Within DFT (PBEsol), SnTiCa2O6 (P4/mmm) is found to have a volume of 12.2 Å³ per atom. Within DFT (PBEsol), magnesium metagermanate (R32) (-2.4% (0001) biaxial strain) is found to have a mean in-plane stress, positive in tension of -10.26 GPa. Ti6C5 (C2/m) (lattice parameters set to Hf6C5 values) was studied in DFT (r2SCAN), where its theoretical band gap equals 0.00 eV. Within SevenNet-l3i5 (machine-learned potential), V3HfO8 (Immm) is found to have a bulk modulus of 219 GPa. Within DFT (PBEsol), yttrium(III) chloride (P6_3/m) (ε_[0001] = -1.6%, uniaxial) is found to have an energy relative to the unstrained cell of 0.585 meV/atom and a uniaxial stress, positive in tension of -0.554 GPa. Within GFN1-xTB (tight binding), wurtzite InAs (P63mc) (+2.4% biaxial strain in the (11-20) plane) (remark: without LO-TO splitting) is found to have a top optical phonon of 223 cm⁻¹. In experiments on InAs (P63mc), the highest zone-centre phonon is 217.2 cm⁻¹ (nanostructure, 78 K, Raman scattering). Within DFT (PBEsol), SnRuBa2O6 (P4/mmm) is found to have an energy of formation of -2.08 eV per atom. Within DFT (PBE), VCoSi (F-43m) (+2% uniaxial strain along [001]) (remark: doubtful) is found to have a static permittivity of 44.1. Within rigid-ion Morse (force field), rutile stannic oxide (P4_2/mnm) (sheared by +1.2% between the [001] and [100] axes) is found to have a lowest optical phonon at the zone centre (negative if imaginary) of 171.3 cm⁻¹. Within SevenNet-l3i5 (machine-learned potential), CoPt3Ge4 (Pm) (+2.25% biaxial strain in the (001) plane, other dimensions held) is found to have an energy relative to the unstrained cell of 14.54 meV/atom and a mean in-plane stress, positive in tension of 6.103 GPa. Within DFT (PBE), Au5In3S4 (C2/m) is found to have an energy of formation of -0.08 eV per atom. Cs2ClBr (Fm-3m) was studied in WC (remark: without LO-TO splitting), where its top optical phonon equals 99 cm⁻¹.